Computed values

compound; symmetry; system; theory; V/N [Å^3/atom]; measured
WCo3Si5; I-4m2; -0.8% biaxial strain in the (001) plane; PET-MAD-S 1.6 (machine-learned potential); 13.1; -
orthorhombic Mg2WO5; Cmcm; -; WC; 12.3; -
hexagonal chromium disilicide; -; biaxially strained by +1.5% in the (0001) plane; WC; 12.0; unstrained CrSi2 (P6422): volume 12.02 Å³/atom (diffraction)
MnAl; P4/mmm; -2.25% uniaxial strain along [001]; MS-PBEl; 13.2; -
orthorhombic Ca2LaPt2PdGa3; Amm2; pressurized to 3 GPa; HSE12; 20.0; -
tetragonal Sr4Ti3O10; I4/mmm; pressurized to 9 GPa; DFT (r2SCAN); 12.1; -
tetragonal BaZnSb2; P4/nmm; biaxially strained by +1.6% in the (001) plane; hybrid DFT (HSE06); 30.9; -
monoclinic Sr4PbSnS6; C2/m; -; PET-MAD-S 1.6 (machine-learned potential); 27.1; -
In2Al6AsPSb6; Cm; -; PET-OMat-S (machine-learned potential); 29.5; -
tetragonal Ag5GaAs; P4/mmm; -; rVV10; 19.6; -
La2NOCl; P3m1; -; DFT (r2SCAN); 21.0; -
orthorhombic Ga4AlB3P8; Pmm2; -; PET-OMat-S (machine-learned potential); 17.1; -
MoCrSb4; Cm; +2.4% biaxial strain in the (001) plane; DFT (PBEsol); 21.2; -
orthorhombic RbAg3I6; Cmmm; pressurized to 3 GPa; DFT (PBEsol); 32.0; -
tetragonal LaTaO4 (lanthanum tantalate); I41/a; pressurized to 10 GPa; PET-OMat-S (machine-learned potential); 13.3; LaTaO4 (Cmc21) at ambient pressure: volume 13.63 Å³/atom (diffraction)
rhombohedral V5C3P2; R-3m; -; hybrid DFT (HSE06); 10.3; -